Simulation summary

In the lab, Ag3AuSe2 (I4132) shows a formation enthalpy of -77 kJ/mol, or -0.133 eV per atom (at 298 K, by galvanic cell measurements). MS1 predicts that Ag3AuSe2 (R-3m) has a formation energy per atom of 0.0 eV/atom.
r2SCAN predicts that HfWTi2C4 (R3m) has a formation energy per atom of -0.8 eV/atom.
BEEF-vdW gives MgGa2S2Te2 (C2) a formation energy per atom of -0.7 eV/atom.
r2SCAN gives Zr4Hf3TiGe4 (I-42m) a formation energy per atom of -0.7 eV/atom.
PET-OMat-S (machine-learned potential) predicts that BeHgZnS3 (Imm2) has a formation energy per atom of -0.6 eV/atom.
PBEsol predicts that Au2CaSiSe2Te2 (C2) has a formation energy per atom of -0.5 eV/atom.
r2SCAN gives Ta2FeCoPt4 (Cmmm) a formation energy per atom of -0.6 eV/atom.
rev-vdW-DF2 gives SrIrIn2 (Cmcm) (remark: doubtful: it includes the strain energy of another functional's geometry) a formation energy per atom of -0.4 eV/atom.
vdW-DF-cx gives BaMg2AuZn (I4mm) (remark: doubtful: it includes the strain energy of another functional's geometry) a formation energy per atom of -0.4 eV/atom.
SG4 gives CsKS (P4_2/mmc) a formation energy per atom of -0.9 eV/atom.
PET-MAD-S 1.6 (machine-learned potential) predicts that ScCuSe2 (R-3m) has a formation energy per atom of -1.2 eV/atom.
PBEsol gives Cd5Sn3Se8 (R-3m) a formation energy per atom of -0.5 eV/atom.
HSE06 predicts that TaNi3 (Pm-3m) has a formation energy per atom of -0.1 eV/atom.
PBEsol gives HfPb2SiO8 (I-4m2) a formation energy per atom of -1.9 eV/atom.
HSE06 predicts that RuB (Immm) (remark: doubtful: it includes the strain energy of another functional's geometry) has a formation energy per atom of -0.4 eV/atom.
MS-PBEl gives TaNbRu3 (Cmcm) a formation energy per atom of -0.2 eV/atom.